Computed values

compound & symmetry & case & method & remark & result & measured \\
\hline
Hf2Zr2NbC3N2 & Imm2 & (100) plane strained biaxially by -3% & PET-OMat-S (machine-learned potential) & - & volume 11.7 Å³/atom & - \\
SbGaSe2Te & Cm & (100) plane strained biaxially by -1.5% & PBE+D3(BJ) & - & volume 25.2 Å³/atom & - \\
TiIr3O8 & Cmmm & - & SevenNet-0 (machine-learned potential) & - & energy of formation -1.32 eV/atom & - \\
Sn2SeCTe5 & P3m1 & - & rVV10 & - & volume 29.4 Å³/atom & - \\
HgZnS2 & P63mc & under +4.5% shear between [1-100] and [0001] & PBEsol & - & hole mass (harmonic mean over directions) 0.165 m_e; energy relative to the unstrained cell 2.904 meV/atom; shear stress 0.936 GPa & - \\
FeNiB2 & P21/c & - & PBEsol & - & energy of formation -0.41 eV/atom & - \\
tetragonal PbSnF4 & - & - & r²SCAN+rVV10 & - & volume 15.6 Å³/atom & - \\
Fe4Pt3Pd & Cmmm & - & PBE & - & net moment 1.64 μB/atom & - \\
bcc Fe & Im-3m & uniaxial [001] strain of -2.4% & EAM (force field) & - & volume 11.6 Å³/atom & unstrained Fe (Im-3m): volume = 11.64 Å³/atom (10 K, diffraction) \\
MoO2 & Fm-3m & - & rev-vdW-DF2 & - & energy of formation -1.87 eV/atom & MoO2 (P21/c): formation enthalpy = -588.9 kJ/mol (298 K) \\
MnO & R-3m & -1.5% biaxial strain in the (0001) plane, other dimensions held & r²SCAN & - & mean electron mass 0.34 m_e & - \\
LaTi2SbO6 & Cm & - & SevenNet-l3i5 (machine-learned potential) & - & volume 13.0 Å³/atom & - \\
Cs2FeCdC6N6 & Fm-3m & - & PBEsol & doubtful: it includes the strain energy of another functional's geometry & energy of formation -0.10 eV/atom & - \\
HfPtS4 & P2/m & - & MS2 & - & hole mass (harmonic mean over directions) 0.649 m_e & - \\
Mg3ZnO4 & P4/mmm & at 5 GPa & PBE0+D3(BJ)-ATM & - & calculated smallest direct gap 6.332 eV & - \\
SnS2 & I-42d & - & HSE06 & - & calculated band gap 2.90 eV & SnS2 (P-3m1): band gap = 2.2 eV (298 K, direct) \\
CdZnTe2 & P-4m2 & - & GW (G₀W₀@PBE) & - & calculated smallest direct gap 1.651 eV & - \\
SnPtSe2S2 & - & freestanding sheet & HSE06@PBE & - & ionization energy 5.92 eV & - \\
Cs4CuVF8 & I4/mcm & - & PBE+U & - & largest spin moment on one atom 2.660 μB & - \\
BaSrZr2O6 & Fm-3m & on the lattice of BaCaZr2O6 & r²SCAN & without LO-TO splitting & top optical phonon 843 cm-1 & - \\
CsK2Mn2F7 & I4/mmm & - & PBE+U & - & net moment 0.00 μB/atom & - \\
Mg2PCl & P-6m2 & - & PBEsol & - & calculated smallest direct gap 1.151 eV & - \\
Co3Ni5B4 & Amm2 & - & PBE & - & energy of formation -0.23 eV/atom & - \\
Fe3CoPt3Ni5 & Pmm2 & (001) plane strained biaxially by +3% & PW91 & - & net moment 1.23 μB/atom & - \\